First-principles data

compound  symmetry  system  method  remark  result  expt.
zinc sulphide  P3m1  ε_biax = -1% in the (10-10) plane  hybrid DFT (HSE06)  -  unit-cell parameter c 24.84 Å; mass per unit volume 4.100 g/cm^3; average distance from each atom to its closest neighbor 2.338 Å; shortest S–neighbor distance in the first coordination shell 2.336 Å; longest S bond length in the first coordination shell 2.346 Å; (10-10) out-of-plane strain 0.816 %  unstrained ZnS (phase not stated): density = 4.04 g/cm³
LaMo2Si2C  P4/mmm  -  DFT (LDA)  without LO-TO splitting  highest phonon wavenumber at q = 0 (without LO–TO splitting) 565 cm⁻¹  -
BiYOS2  Ima2  -  DFT (r2SCAN)  -  mean nearest-neighbour (NN) distance of yttrium for a coordination number of 2 2.247 Å  -
thortveitite-type yttrium pyrosilicate  -  ε_biax = +1% in the (001) plane  MACE-MPA-0 (machine-learned potential)  -  E_strain 1.561 meV/atom; mean in-plane normal stress in the tension-positive convention 1.856 GPa  -
Mg2Ge2PSb3  C2  -  r2SCAN+D3(BJ)  doubtful  total (electronic + ionic) dielectric constant 14.0  -
brownmillerite barium indate  -  ε_biax = +1% in the (001) plane  hybrid DFT (HSE06)  -  calculated band-gap energy 2.13 eV  Ba2In2O5 (Ima2): optical gap = 2.94 eV (at an unstated temperature, by diffuse reflectance spectroscopy, on a polycrystal)
HfSc2N3  Immm  -  DFT-PBEsol  without LO-TO splitting  highest phonon wavenumber at q = 0 (without LO–TO splitting) 573 cm⁻¹  -
chalcopyrite CdGeAs2  I-42d  +1.2% shear strain between [001] and [110]  DFT-PBEsol  -  E_strain 0.429 meV/atom; shearing stress 0.459 GPa  -
Ag2PtNiO4  P2/m  +1.5% strain applied along the [010] axis  BEEF-vdW  -  lowest optical-branch frequency at the BZ center (negative for an imaginary mode) 21.48 cm⁻¹  -
BiMnLaO6  P312  -  hybrid DFT (HSE06)  not the ground state  lowest optical-branch frequency at the BZ center (negative for an imaginary mode) 115.8 cm⁻¹  -
BTe  R3m  -  evGW@r2SCAN  -  calculated band-gap energy 2.37 eV  -
lutetium pyrosilicate  C2/m  -  DFT-PBEsol  -  calculated band-gap energy 4.61 eV  optical gap = 7.15 eV (10 K, exciton peak in synchrotron VUV luminescence excitation)